First-principles data

| compound | symmetry | method | remark | result | measured |
|---|---|---|---|---|---|
| YCrO4 | I41/amd | r2SCAN+rVV10 | - | m_spin(Cr) 0.80 Bohr magnetons | - |
| CrS | No. 15 | optB88-vdW | - | m_spin(Cr) 3.00 Bohr magnetons | ordered moment 3.4 μB (for Cr, 77 K) |
| NaCrSi2O6 | C2/c | AM05 | - | m_spin(Cr) 2.35 Bohr magnetons | ordered moment 2.3 μB (for Cr) |
| HgCr2Se4 | Fd-3m | LAK | - | m_spin(Cr) 3.00 Bohr magnetons | ordered moment 3 μB (for Cr, 2 K, saturation magnetization per Cr ion) |
| CrB | No. 63 | optB88-vdW | - | m_spin(Cr) 0.00 Bohr magnetons | - |
| Cr₅Ge₃ | No. 140 | optB88-vdW | - | m_spin(Cr) 1.24 Bohr magnetons | - |
| rhombohedral CrBr₃ | - | revTPSS | it relaxed far from the starting structure | m_spin(Cr) 2.78 Bohr magnetons | ordered moment 2.83 μB (rhombohedral BiI3 type, for Cr, polarized neutron diffraction) |
| rutile-type CrO₂ | - | LAK | - | m_spin(Cr) 1.91 Bohr magnetons | - |
| spinel Cr₂ZnS₄ | No. 227 | BLYP | - | m_spin(Cr) 2.67 Bohr magnetons | - |
| Cr₅TlSe₈ | No. 12 | r2SCAN+D4 | - | m_spin(Cr) 2.93 Bohr magnetons | - |
| C15 Cr₂Zr | No. 227 | HSE06+D3 | - | m_spin(Cr) 3.33 Bohr magnetons | - |
| rock-salt CrN | - | revTPSS | - | m_spin(Cr) 2.10 Bohr magnetons | ordered moment 2.4 μB (for Cr, in the orthorhombic phase below the Néel point, by neutron diffraction) |
| Ca3Cr2Si3O12 | Ia-3d | rev-vdW-DF2 | - | m_spin(Cr) 2.39 Bohr magnetons | - |
| GaCr₂C | No. 194 | DFT-LDA | - | m_spin(Cr) 0.00 Bohr magnetons | - |
| CrOCl | Pmmn | rVV10 | - | m_spin(Cr) 2.35 Bohr magnetons | - |
| Cr₃C₂ | No. 62 | vdW-DF-cx | - | m_spin(Cr) 0.00 Bohr magnetons; m_spin(C) 0.00 Bohr magnetons | - |